Ca(OH)2 [P-3m1]
functional: optB86b-vdW
cell length a: 3.578 Å
c: 4.807 Å
expt.: a = 3.593, c = 4.909 Å (portlandite (CdI2 type), 299 K, X-ray diffraction)

Tb3Fe5O12 [Ia-3d]
functional: r²SCAN
cell length a: 12.375 Å
expt.: a = 12.45 Å (garnet)

Zr<sub>5</sub>Ge<sub>3</sub> [#193]
functional: revPBE
cell length a: 8.132 Å
c: 5.658 Å
expt.: a = 8.029, c = 5.594 Å (D8_8)

CuSe3Br [Pmna]
functional: r2SCANh
cell length a: 14.348 Å
lattice parameter b: 4.827 Å
c: 7.573 Å
expt.: a = 14.363, b = 4.488, c = 7.696 Å (diffraction, on the paper's own axes)

molybdenum pentafluoride (MoF<sub>5</sub>) [#12]
functional: DFT-LDA
cell length a: 9.197 Å
lattice parameter b: 13.838 Å
c: 4.861 Å
interaxial angle β: 98.34 °
expt.: a = 9.65, b = 14.245, c = 5.31 Å (293 K, powder XRD, on the paper's own axes)

gold monoselenide (AuSe) [#12]
functional: r2SCAN+D3
cell length a: 8.367 Å
lattice parameter b: 3.683 Å
c: 6.353 Å
interaxial angle β: 105.68 °
expt.: a = 8.355, b = 3.663, c = 6.262 Å (X-ray diffraction, on the paper's own axes)

hexagonal vanadium disilicide
functional: GGA-PBE
cell length a: 4.565 Å
c: 6.369 Å
expt.: a = 4.562 Å (hexagonal)

D022 VPt<sub>3</sub>
functional: LAK
cell length a: 3.906 Å
c: 8.042 Å
expt.: a = 3.846, c = 7.796 Å

lutetium manganite (LuMnO<sub>3</sub>) [#185]
functional: PBE+D3
cell length a: 6.004 Å
c: 11.440 Å
expt.: a = 6.038 Å (single crystal, 295 K, single-crystal X-ray diffraction)

full-Heusler Co<sub>2</sub>MnSi
functional: vdW-DF-cx
cell length a: 5.576 Å
expt.: a = 5.654 Å

tetragonal potassium borohydride
functional: DFT-LDA
cell length a: 4.503 Å
c: 6.330 Å
expt.: a = 4.7, c = 6.598 Å (10 K, X-ray powder diffraction)

Ta5Ge3 [I4/mcm]
functional: rev-vdW-DF2
cell length a: 6.635 Å
c: 12.025 Å
expt.: a = 6.599, c = 12.01 Å (α)